Computed values

1. ordered Ni<sub>3</sub>Ge<sub>0.5</sub>Si<sub>0.5</sub> (P4/mmm): DFT (LDA) calculated band gap 0.00 eV
2. ZrTiO4 (I-4m2): r2SCANh calculated band gap 3.42 eV [experimental value: ZrTiO4 (alloy, Pbcn): band gap = 3.65 eV (diffuse reflectance at room temperature)]
3. NiAl4 (R-3m), (10-11) surface, 7.3 Å film: DFT (LDA) calculated band gap 0.00 eV
4. Co<sub>3</sub>Si (P6<sub>3</sub>/mmc): optB88-vdW calculated band gap 0.00 eV [experimental value: Co3Si (phase not stated): band gap = 0 eV (metallic, no gap)]
5. ordered PbS<sub>0.5</sub>Se<sub>0.5</sub> (P4/mmm): WC calculated band gap 0.00 eV [experimental value: PbS0.5Se0.5 (alloy, Fm-3m): band gap = 0.33 eV (300 K)]
6. anti-PbCl2-type cesium selenide, (001)-oriented surface, 21.4 Å film: HSE06@PBE calculated band gap 2.37 eV
7. AgCuIn<sub>2</sub>S<sub>4</sub> (I-4): DFT (r2SCAN) calculated band gap 0.45 eV
8. ordered InAs<sub>0.5</sub>P<sub>0.5</sub> (P-4m2): DFT-PBEsol calculated band gap 0.21 eV